Simulation summary

Calculations on tetragonal AuKMnS$_{2}$ in I$\bar{4}$m2, tetragonal with SCAN (remark: not the ground state) yield a net moment of 1.00 μB per atom.

With RPBE, we obtain for Y3Sc2InN6 in P3m1 a calculated band gap of 0.60 eV.

When unstrained CoSnTi (F-43m) is measured, the volume is 18.08 Å³/atom (diffraction). Calculations on hexagonal CoSnTi in P6$_{3}$/mmc, hexagonal ((10$\bar{1}$0) biaxial strain, ε = +1.5%) with PET-OMAD-S (machine-learned potential) yield a volume of 15.3 Å³ per atom.

With r²SCAN, we obtain for monoclinic BaF$_{6}$Ti in P2/m, monoclinic (remark: doubtful) a calculated smallest direct gap of 1.645 eV.

When unstrained PbSe2Ta (P-6m2) is measured, the volume is 23.96 Å³/atom (diffraction). Calculations on hexagonal PbSe$_{2}$Ta in P$\bar{6}$m2, hexagonal (-1% axial strain in the [11$\bar{2}$0] direction) with PBEsol yield a volume of 23.5 Å³ per atom.

Calculations on triclinic Mo$_{6}$PbS$_{4}$Se$_{4}$ in P$\bar{1}$, triclinic ((001) biaxial strain, ε = -0.5%) with GFN1-xTB (tight binding) yield a volume of 20.9 Å³ per atom.

Calculations on Hf2ZrGeO8 in P2/m (-0.5% biaxial strain in the (001) plane) with r²SCAN yield a longest distance from Zr to its first shell of neighbours of 2.118 Å and a strain normal to the (001) plane of 0.594 %.

With SevenNet-l3i5 (machine-learned potential), we obtain for SnSi2Ge3 in P3m1 (-1% uniaxial strain along [0001]) (remark: without LO-TO splitting) a top optical phonon of 334 cm⁻¹.

With PBE, we obtain for LaScSi2O7 in C2 (-3% biaxial strain in the (001) plane) (remark: doubtful) a hole mass (harmonic mean over directions) of 1.691 m_e.

Calculations on B2 AlPd with PBEsol yield a shear modulus (Hill average) of 55.80 GPa, a Young's modulus (Hill average) of 151.0 GPa, an elastic constant C11 of 207.9 GPa, an elastic constant C12 of 152.3 GPa, an elastic constant C44 of 88.63 GPa and a Poisson's ratio (Hill average) of 0.353.

Measurements on Li2O (Fm-3m) at ambient pressure find a volume of 8.18 Å³/atom (diffraction). Calculations on cubic Li$_{2}$O in Fm$\bar{3}$m, cubic (under 8 GPa) with rigid-ion Morse (force field) yield a volume of 7.8 Å³ per atom.

Calculations on a sheet of NbWS2Se2 (+1% uniaxial strain along a shortest lattice vector, other dimensions held) with PBEsol (remark: doubtful) yield a work function of 5.46 eV.